DFT results

Within DFT (r2SCAN), spinel-type K2Cd(CN)4 is found to have an isotropic shear modulus of 3.19 GPa, an effective isotropic Young modulus Y of 9.00 GPa, a Poisson coefficient ν in the isotropic approximation of 0.412, an elastic tensor component C11 of 22.1 GPa, an elastic tensor component C12 of 14.4 GPa and an elastic tensor component C13 of 14.4 GPa. Within OFR2, pyrite-type CoSe2 is found to have a longitudinal acoustic velocity (vL) of 5.19 km s⁻¹, a transverse acoustic velocity of 3.01 km s⁻¹ and a Debye temperature TD of 392 K. As measured, it has a Debye temperature of 345 K (calorimetric, low-temperature specific heat). Within DFT (PBE), Mg2GeSe4 (Pnma) is found to have an E_form of -0.84 eV per atom. L21 Cu2MnAl was studied in revPBE+D3, where its Mn spin moment equals 3.26 Bohr magnetons. Experiment gives Cu2MnAl (Fm-3m) an ordered moment of 3.7 μB (for Mn, 77 K, neutron diffraction). monoclinic Ba(N3)2 (P21/m, #11) was studied in PBE0 (remark: of the electrons alone, at long wavelengths), where its refraction index equals 1.68 and its linear birefringence equals 0.307. A15 Mo3Ga was studied in OFR2, where its a equals 4.920 Å. As measured, Mo3Ga (Pm-3n) has a = 4.932 Å (cubic). spinel Yb2CdS4 was studied in r2SCAN, corrected for spin-orbit coupling, where its E_form equals -1.71 eV per atom. Within r2SCAN+rVV10, cadmium ferrite (CdFe2O4) is found to have an a of 8.685 Å. Experiment gives it a = 8.69 Å (cF56). 2H-WSe2 was studied in optB88-vdW (remark: without LO-TO splitting), where its ω_max(Γ) equals 295 cm⁻¹. Experimentally, it has a highest zone-centre phonon of 310 cm⁻¹ (resonant Raman scattering). YGa2 (P6/mmm) was studied in rVV10, where its V/N equals 21.4 Å³/atom. Experimentally, it has a volume of 21.05 Å³/atom (diffraction). NH6AsO4 (I-42d) was studied in r2SCAN+D4, where its V/N equals 9.2 Å³/atom. When it is measured, the volume is 9.53 Å³/atom (diffraction). Within BEEF-vdW, MnP-type RhGe is found to have an E_form of -0.50 eV per atom. Experiment gives RhGe (Pnma) a formation enthalpy of -113.8 kJ/mol, or -0.5897 eV/atom (direct synthesis calorimetry). B20 CoSi (P213) was studied in AM05, where its a equals 4.378 Å. In the lab, it shows a = 4.444 Å (B20). Within r2SCAN+D4, monoclinic Sn2P2S6 (Pc, #7) is found to have an E_form of -0.43 eV per atom. Within PET-MAD (a learned potential that was trained on r2SCAN), at its own relaxed structure and not DFT's, As2O5 (P212121) is found to have a V/N of 12.2 Å³/atom. Experimentally, it has a volume of 12.07 Å³/atom (diffraction). Within r2SCAN+D3, defect chalcopyrite ZnIn2Te4 is found to have a V/N of 33.5 Å³/atom. cubic CeRu4P12 (cerium ruthenium phosphide) (Im-3, #204) was studied in r2SCAN-L, where its a equals 8.093 Å. Measurements on CeRu4P12 (Im-3) find a = 8.038 Å (filled skutterudite). L12 ScAl3 (Pm-3m, #221) was studied in BEEF-vdW, where its elastic tensor component C33 equals 186 GPa, its elastic tensor component C44 equals 73.8 GPa and its elastic tensor component C66 equals 73.8 GPa. ZnAl2O4 spinel was studied in r2SCAN+D4, where its E_form equals -2.94 eV per atom. In the lab, it shows a formation enthalpy of -2067 kJ/mol (cubic). Within vdW-DF-cx, rocksalt BaS (Fm-3m, #225) is found to have an E_form of -2.23 eV per atom. When BaS (Fm-3m) is measured, the formation enthalpy is -465 kJ/mol (293 K). rhombohedral ScCl3 (scandium chloride) (R-3, #148) was studied in PBE+D3, where its E_form equals -2.27 eV per atom. As measured, ScCl3 (R-3) has a formation enthalpy of -925 kJ/mol (298 K). TbPO4 (I41/amd) was studied in HSEsol (remark: the highest polar mode's), where its TO phonon frequency at Γ equals 1088 cm⁻¹. rocksalt VN was studied in r2SCANh, where its B0 equals 270 GPa. In experiments on VN (B1, Fm-3m), the bulk modulus is 268 GPa (film on MgO substrate, may not reflect bulk value). Within DFT (PBEsol), α-La2S3 is found to have an a of 7.489 Å, a lattice parameter b of 4.118 Å and a lattice parameter c of 15.638 Å. Experimentally, it has a = 7.66, b = 4.22, c = 15.95 Å (diffraction, on the paper's own axes).